Computed values

Compound & Space group & lab value & Method & Bulk elastic modulus [GPa] \\
\hline
CrTh$_{2}$N$_{3}$ & Immm, orthorhombic & - & r2SCAN & 198 \\
aluminum trifluoride & I4$_{1}$32, cubic & AlF3 (R-3c): bulk modulus = 53.06 GPa (powder, 295 K, diamond-anvil X-ray diffraction) & r2SCAN & 38 \\
Be4CN4 & P-43m & - & r2SCAN & 260 \\
GaSbPo$_{2}$ & R$\bar{3}$m, rhombohedral & - & r2SCAN+D4 & 41 \\
TiTa7Fe4Ir6Sn8 & P-4m2 & - & r2SCAN & 183 \\
Nb$_{3}$CrSb$_{8}$ & Pm, monoclinic & - & r2SCAN & 85 \\
CaLa2Te4 & I-42d & - & r2SCAN & 45 \\
tetratitanium heptaoxide & P1, triclinic & - & r2SCAN+U & 187 \\
TiMnB$_{4}$ & Pbam, orthorhombic & - & r2SCAN & 242 \\
Pd3S8 & R-3 & - & r2SCAN & 76 \\
V3(PO4)2 & Cmce & - & r2SCAN+U & 154 \\
NbFe2AlC2 & P63/mmc & - & PBEsol & 222 \\
CsHgF$_{2}$ & P4/nmm, tetragonal & - & r2SCAN & 22 \\
Cr2GaC & R-3m & Cr2GaC (P63/mmc): bulk modulus = 188 GPa (powder, synchrotron XRD in a diamond anvil cell to 50 GPa) & r2SCAN & 141 \\
MnCu$_{4}$Sn & F$\bar{4}$3m, cubic & - & r2SCAN & 126 \\
ScVN$_{2}$ & R$\bar{3}$m, rhombohedral & - & r2SCAN & 240 \\